Benchmark for LaZn3P3 (P63/mmc)

Band gap. Calculations give 0.26 eV with GGA-PBE, 0.61 eV with HSE06 hybrid DFT, 0.37 eV with r2SCAN meta-GGA, 0.32 eV with r2SCAN+rVV10 and 0.53 eV with GW (G0W0@r2SCAN). In the lab it is 0.4 eV (hexagonal ScAl3C3-type, powder, UV-Vis diffuse reflectance).